tetragonal ordered Si0.125Ge0.875 (space group I-42m, No. 121)
functional: DFT (PBEsol)
remark: without LO-TO splitting
highest optical phonon frequency at Γ: 380 cm^-1

rhombohedral AlBAs2 (space group R3m, No. 160), at 15 GPa
functional: r2SCAN+D3(BJ)
computed band gap: 0.31 eV

tetragonal magnesium selenate (space group I-4, No. 82), (001) in-plane biaxial strain of -1.5%
functional: DFT (PBEsol)
low-frequency dielectric constant: 3.8

trigonal ZrTiPtS6 (space group P3m1, No. 156)
functional: HSE06+D3(BJ)
electron band mass: 0.65 m0

monoclinic Ti6Zn4AlCd (space group C2/m, No. 12)
functional: HSE06 hybrid DFT
remark: doubtful
formation energy: -0.24 eV per atom

rhombohedral BiTlSe3 (space group R3m, No. 160)
functional: TASK
electron band mass: 0.27 m0

hexagonal LiIr (space group P-6m2, No. 187)
functional: SevenNet-l3i5 (machine-learned potential)
formation energy: -0.26 eV per atom

rhombohedral CrB3 (space group R-3m, No. 166)
functional: HSE06 hybrid DFT
remark: doubtful: the average over energy may be far from the value at the Fermi level itself, and can even change the other way
average DOS within approximately ±0.2 eV of the Fermi level: 0.046 states/eV per atom

tetragonal Mg2CdZnSe4 (space group I-42m, No. 121)
functional: HSE06 hybrid DFT
electron band mass: 0.17 m0

In2SSe2 (space group Imm2)
functional: DFT (PBEsol)
remark: doubtful
hole conductivity effective mass (directional harmonic mean): 1.112 m0

orthorhombic Mo2In3Sb (space group Fmm2, No. 42)
functional: PBEsol+DMFT
largest screened d-shell local moment in the paramagnetic phase: 0.163 Bohr magnetons
largest instantaneous d-electron local moment: 1.778 Bohr magnetons
quasiparticle mass enhancement: 1.152

white tin (elemental tin)
functional: r2SCAN meta-GGA
min. optical phonon freq. at Γ (imag. as negative): 48.67 cm^-1

tetragonal ScRhPt2 (space group P4/mmm, No. 123)
functional: HSE06 hybrid DFT
average DOS within approximately ±0.2 eV of the Fermi level: 0.598 states/eV per atom
mean magnitude of the group velocity on the Fermi surface: 5.646 10⁵ m/s
arithmetic mean of the Voigt and Reuss shear moduli: 113.0 GPa
VRH Young's modulus: 289.1 GPa
elastic stiffness constant C11: 328.2 GPa
elastic stiffness constant C12: 164.1 GPa

trigonal Hf3C2N (space group P-3m1, No. 164), [0001]–[1-100] shear strain: +5.4%
functional: DFT (PBEsol)
min. optical phonon freq. at Γ (imag. as negative): 101.1 cm^-1

4H-metallic silver, (0001) in-plane biaxial strain of -2%
functional: HSE06 hybrid DFT
computed band gap: 0.00 eV
measured: unstrained Ag (Fm-3m): band gap = 0 eV (a metal, no gap)

rhombohedral Mg2Cd2HgTe5 (space group R3m, No. 160), -3.6% biaxial (0001) strain at constant perpendicular cell length
functional: PET-OMat-S (machine-learned potential)
min. optical phonon freq. at Γ (imag. as negative): 14.56 cm^-1

trigonal BaBiAsO6 (space group P312, No. 149)
functional: r2SCAN+D3(BJ)
remark: doubtful
hole conductivity effective mass (directional harmonic mean): 5.592 m0

orthorhombic Fe2NiSi (space group Imm2, No. 44)
functional: HSE06 hybrid DFT
computed band gap: 0.00 eV

rhombohedral InAl4N2As3 (space group R3m, No. 160)
functional: HSEsol
volume per atom: 18.1 Å³/atom

orthorhombic CaLaAuNi (space group Amm2, No. 38), cell parameters taken from CaLaIrNi
functional: r2SCAN meta-GGA
nearest-neighbor distance averaged over all atoms: 2.750 angstrom
⟨d_NN⟩ (Au site, 2-fold coordination): 2.610 angstrom

hexagonal RbVCl3 (space group P63/mmc, No. 194)
functional: WC
remark: not the ground state
magnetic moment: 0.45 Bohr magnetons per atom

tetragonal Nb3MoRu2 (space group P4/mmm, No. 123)
functional: PET-OMat-S (machine-learned potential)
arithmetic mean of the Voigt and Reuss shear moduli: 71.30 GPa
VRH Young's modulus: 192.9 GPa
elastic stiffness constant C11: 314.3 GPa
elastic stiffness constant C12: 180.9 GPa
elastic stiffness constant C13: 157.6 GPa
elastic stiffness constant C33: 348.4 GPa

tetragonal Cr2IrAu5 (space group I4/mmm, No. 139)
functional: r2SCAN+rVV10
volume per atom: 16.1 Å³/atom

trigonal Hf5S2Se6Te2 (space group P3m1, No. 156)
functional: rVV10
average DOS within approximately ±0.4 eV of the Fermi level: 0.228 states/eV per atom
arithmetic mean of the Voigt and Reuss shear moduli: 21.56 GPa
VRH Young's modulus: 53.48 GPa
elastic stiffness constant C11: 102.0 GPa
elastic stiffness constant C12: 21.11 GPa
elastic stiffness constant C13: 12.32 GPa

monoclinic ScBiO3 (space group Cc, No. 9)
functional: DSH
computed band gap: 4.45 eV

cubic FeCo2Pb (space group Fm-3m, No. 225)
functional: DFT-LDA
average DOS within approximately ±0.2 eV of the Fermi level: 1.670 states/eV per atom
mean magnitude of the group velocity on the Fermi surface: 1.644 10⁵ m/s
near-E_F spin polarization: -74.40 %
maximum local spin moment: 2.695 Bohr magnetons

cubic In4As3Bi (space group P-43m, No. 215)
functional: DFT (PBEsol)
volume per atom: 30.5 Å³/atom

Al3GaC2O2 (space group Fmm2), +0.8% uniaxial strain along [010]
functional: r2SCAN meta-GGA
strain energy: 0.524 meV/atom
longitudinal stress in uniaxial tension (+) or compression (−): 1.831 GPa

tetragonal Ga2AlN3 (space group I-4m2, No. 119), at 5 GPa
functional: r2SCAN meta-GGA
volume per atom: 10.8 Å³/atom

tetragonal BeIn2SiN4 (space group I-42m, No. 121)
functional: SevenNet-0 (machine-learned potential)
volume per atom: 12.0 Å³/atom

tetragonal Au2Ni2SnSb (space group I4mm, No. 107)
functional: SevenNet-l3i5 (machine-learned potential)
elastic stiffness constant C44: 25.79 GPa
isotropic Poisson ratio (VRH): 0.385
v_L (polycrystal): 3.598 km/s
polycrystalline transverse sound velocity: 1.554 km/s
Debye temperature Θ_D from the average sound velocity: 199.7 K

trigonal Pt3Si2 (space group P-3m1, No. 164)
functional: WC
average DOS within approximately ±0.2 eV of the Fermi level: 0.368 states/eV per atom